Computed values

Formula; Symmetry; Case; Theory; Remark; Result; measured
tetragonal SrZrPd2; #123; -; AM05; -; D(E) averaged from about 0.2 eV below to about 0.2 eV above EF 0.654 states/eV per atom; -
HfNb2TaN4; P3m1; on the lattice of HfNb2VN4; MS0; -; D(E) averaged from about 0.2 eV below to about 0.2 eV above EF 0.168 states/eV per atom; -
MnAgZnIn; P4mm; -; GGA-PBEsol; doubtful: it relaxed to a cell whose proportions differ from the given one's by over 8%; lowest q = 0 optical phonon frequency ν_opt (minus sign if imaginary) 77.73 cm⁻¹; -
tetragonal CsSr2Nb3O10; #123; -; GGA-PBEsol; -; atomic volume 14.8 A^3/atom; volume 14.71 Å³/atom (diffraction)
tetragonal YZrPb; #129; -; SevenNet-0 (machine-learned potential); without LO-TO splitting; highest Γ-point phonon frequency 128 cm⁻¹; -
tetragonal Y2PdAg; #123; -; HSE12s; -; calculated Eg 0.00 eV; -
WVSi4; P4/nmm; -; r²SCAN; -; ΔHf -0.36 eV per atom; -
ScNbO4; Cmc21; +2.4% biaxial strain in the (001) plane; PET-MAD-S 1.6 (machine-learned potential); without LO-TO splitting; highest Γ-point phonon frequency 914 cm⁻¹; -
tetragonal Zr2PdNi3In2; #115; -; r²SCAN; -; atomic volume 16.1 A^3/atom; -
cubic Cs2SeBr6; #225; -; PET-OMat-S (machine-learned potential); -; atomic volume 38.7 A^3/atom; -
tetragonal AuCuZnAl; #99; -; GGA-PBEsol; without LO-TO splitting; highest Γ-point phonon frequency 300 cm⁻¹; -
tetragonal ordered Ca0.8Ba0.2Te; #139; -; r²SCAN; -; hole effective mass (harmonic mean over directions) 0.372 m₀; -
Cu2Ga2Se3S; C2; at 4 GPa; LDA; without LO-TO splitting; highest Γ-point phonon frequency 361 cm⁻¹; -
orthorhombic HfZrAs2S2; #44; -; GGA-PBEsol; -; bulk modulus K 114 GPa; -
monoclinic Cs2SrZn2S4; #12; -; PET-OMAD-S+D3(BJ) (machine-learned potential); -; ΔHf -1.41 eV per atom; -
tetragonal YSc2Ga2N5; #139; -; r²SCAN; -; atomic volume 11.5 A^3/atom; -